Task: estimate the DFT-LDA result for the manganese bromide MnBr2 (space group No. 166) (remark: not the ground state).
Answer: total magnetic moment per atom 1.67 μB per atom

Q: What does CHGNet 0.3.0 (machine-learned potential) give for the cobalt nickel silicide CoNi3Si8 (space group No. 12) (biaxial ε_∥ = -1%, (100) plane)?
A: The E_strained − E_unstrained is 0.984 meV/atom and the average in-plane normal stress (+ tensile, − compressive) is -1.087 GPa.

Task: estimate the PET-OMAD-S (machine-learned potential) result for the scandium indium aluminum nitride Sc2In2AlN5 (space group No. 160).
Answer: C44 108.0 GPa, Poisson's ratio (Voigt–Reuss–Hill average) 0.240, longitudinal acoustic velocity (polycrystalline average) 7.536 km s⁻¹, polycrystalline transverse sound velocity 4.405 km s⁻¹ and Debye temperature from elastic constants 651.3 K

Task: estimate the PBE+D3(BJ) result for wurtzite MgTe (biaxial ε_∥ = +1.5%, (0001) plane).
Answer: atomic volume 33.4 A^3/atom
Experimentally, unstrained MgTe (P63mc) has a volume of 33.00 Å³/atom (diffraction).

Task: estimate the PET-MAD-S 1.6 (machine-learned potential) result for the titanium platinum silicide TiPt3Si4 (space group No. 6) (biaxial ε_∥ = -1.5%, (001) plane).
Answer: E_strained − E_unstrained 4.850 meV/atom and average in-plane normal stress (+ tensile, − compressive) -3.504 GPa

Task: estimate the vdW-DF result for Nb2CN (space group No. 123).
Answer: computed bandgap 0.00 eV

Q: What does DFT (PBE) give for the neodymium sulfide NdS (space group No. 225)?
A: The D(E) averaged from about 0.2 eV below to about 0.2 eV above E_F is 1.823 states/eV per atom, the avg. Fermi velocity v_F is 1.300 10⁵ m/s, the spin polarization ratio near the Fermi energy is 84.45 % and the largest atomic spin magnetic moment is 3.361 μB.

Task: estimate the MACE-MPA-0 (machine-learned potential) result for SrHfAg2Sb4 (space group P4mm) (at 2 GPa).
Answer: atomic volume 24.2 A^3/atom

Q: What does HSE06 hybrid DFT give for TaSbO5 (space group Cmcm)?
A: The computed direct band gap is 2.691 eV.

Q: What does DFT (PBE) give for the yttrium scandium gallium nitride YSc6GaN8 (space group No. 12)?
A: The theoretical density is 4.756 g/cm3, the mean nearest-neighbor separation is 2.200 Å, the lattice parameter a is 10.20 Å, the length of lattice vector b is 4.582 Å, the lattice parameter c is 8.993 Å and the β (conventional cell) is 116.2 °.

Task: estimate the DFT (PBEsol) result for Au5Ag6In3 intermetallic (space group No. 156) (biaxial ε_∥ = -0.75%, (0001) plane).
Answer: atomic volume 17.9 A^3/atom

Task: estimate the SevenNet-0 (machine-learned potential) result for CoNi2 intermetallic (space group No. 225).
Answer: atomic volume 13.0 A^3/atom

Q: What does GW (G₀W₀@PBE) give for zinc-blende AlP (space group No. 216) (biaxial ε_∥ = -0.5%, (110) plane)?
A: The computed direct band gap is 4.142 eV.
When unstrained AlP (zincblende, F-43m) is measured, the smallest direct gap is 3.63 eV (at zone centre, extrapolated to 0 K).

Q: What does r2SCAN+D3(BJ) give for tungstenite (WS2) (space group No. 194) (-0.75% [11-20] uniaxial strain)?
A: The directionally averaged hole effective mass (harmonic mean) is 0.654 m0, the E_strained − E_unstrained is 0.782 meV/atom and the uniaxial stress (+ tensile, − compressive) is -1.877 GPa.
Measurements on WS2 (single layer, P63/mmc) find a hole mass of 0.4 m_e (monolayer, film, 110 K, ARPES).

Q: What does DFT (PBEsol) give for hcp Cu (space group No. 194)?
A: The computed bandgap is 0.00 eV.
When Cu (phase not stated) is measured, the band gap is 0 eV (a metal, no gap).

Task: estimate the PET-OMat-S+D3(BJ) (machine-learned potential) result for ZrSiC2 (space group No. 186).
Answer: lowest optical-branch frequency at the BZ center (negative for an imaginary mode) 44.46 1/cm

Q: What does r2SCAN meta-GGA give for BaCaHfZrO6 (space group No. 82) (biaxial ε_∥ = -1%, (100) plane)?
A: The electron band mass is 1.18 m0.

Task: estimate the DFT (PBEsol) result for HfW2MoN4 (space group P-3m1).
Answer: D(E) averaged from about 0.2 eV below to about 0.2 eV above E_F 0.345 states/eV per atom

Task: estimate the rVV10 result for VOCl (space group No. 59) (biaxial ε_∥ = +2.25%, (001) plane).
Answer: computed bandgap 0.00 eV
Experimentally, unstrained VOCl (orthorhombic layered oxyhalide (FeOCl type), Pmmn) has a band gap of 2.0 eV (optical absorption).

Task: estimate the GFN1-xTB (tight binding) result for the titanium carbide Ti2C (space group No. 166) (biaxial ε_∥ = -0.5%, (10-10) plane).
Answer: atomic volume 12.6 A^3/atom

Q: What does DFT (PBEsol) give for the titanium chromium aluminum carbide TiCrAlC (space group No. 187) (P3m1 configuration, 0% heteroatomic pairs)?
A: The E_f is -0.48 eV atom⁻¹.

Q: What does DFT (PBE) give for the lanthanum silver oxide LaAgO2 (space group No. 187) (biaxial ε_∥ = -1.5%, (0001) plane)?
A: The ε_zz (z normal to the (0001) plane) is 1.050 %.

Q: What does DFT (PBEsol) give for bcc Fe?
A: The C12 is 174.9 GPa, the C44 is 124.7 GPa and the largest atomic spin magnetic moment is 2.102 μB.
In the lab, it shows a C12 of 141 GPa (α, bcc, single crystal, 298 K), a C44 of 116.4 GPa (α, single crystal) and an ordered moment of 2.2 μB (for Fe, by neutron scattering).

Task: estimate the PET-OMat-S (machine-learned potential) result for FeB-type TiSi.
Answer: atomic volume 14.9 A^3/atom

Q: What does PBE+D3(BJ) give for SnPtS4 (space group C2/m) (+3% biaxial strain in the (001) plane)?
A: The lattice parameter a is 12.86 Å, the length of lattice vector b is 3.723 Å, the lattice parameter c is 6.216 Å, the theoretical density is 5.707 g/cm3, the mean nearest-neighbor separation is 2.433 Å and the shortest S–X distance (X in the first shell) is 2.395 Å.

Task: estimate the DFT (PBEsol) result for FeCo2Sn3 intermetallic (space group No. 65).
Answer: lattice parameter a 5.256 Å, length of lattice vector b 8.959 Å, lattice parameter c 4.236 Å, theoretical density 8.823 g/cm3 and mean nearest-neighbor separation 2.597 Å

Q: What does DFT (PBE) give for GaAl4BN6 (space group Cm) (at 6 GPa)?
A: The lattice parameter a is 11.15 Å, the length of lattice vector b is 3.034 Å, the lattice parameter c is 7.148 Å, the theoretical density is 3.867 g/cm3, the mean nearest-neighbor separation is 1.781 Å and the shortest N–X distance (X in the first shell) is 1.569 Å.

Q: What does rev-vdW-DF2 give for WMoS2Te2 (space group No. 156) (-1.6% [1-100] uniaxial strain)?
A: The lattice parameter a is 3.311 Å, the lattice parameter c is 13.32 Å, the theoretical density is 7.794 g/cm3, the mean nearest-neighbor separation is 2.519 Å, the shortest Mo–X distance (X in the first shell) is 2.421 Å and the distance from Mo to its farthest first-shell neighbor is 2.719 Å.

Task: estimate the DFT (PBE) result for the lanthanum yttrium copper sulfide LaYCuS4 (space group No. 107) (at 15 GPa).
Answer: D(E) averaged from about 0.2 eV below to about 0.2 eV above E_F 0.167 states/eV per atom

Q: What does DFT (PBEsol) give for SnSi4C5 (space group No. 156)?
A: The computed bandgap is 0.76 eV.

Task: estimate the PBE+D3(BJ) result for the niobium chloride NbCl4 (space group No. 12) (at 0.5 GPa).
Answer: lattice parameter a 11.58 Å, length of lattice vector b 6.776 Å, lattice parameter c 8.108 Å, theoretical density 3.292 g/cm3, mean nearest-neighbor separation 2.374 Å and shortest Cl–X distance (X in the first shell) 2.306 Å
In experiments on NbCl4 (C2/m), b = 6.823 Å (X-ray diffraction, on the paper's own axes). In experiments on NbCl4 (monoclinic, C2/m) at ambient pressure, the density is 3.2 g/cm³ (298 K).

Task: estimate the DFT (PBEsol) result for TiHfCN (space group No. 123) (biaxial ε_∥ = +2.25%, (001) plane).
Answer: D(E) averaged from about 0.2 eV below to about 0.2 eV above E_F 0.304 states/eV per atom and avg. Fermi velocity v_F 6.535 10⁵ m/s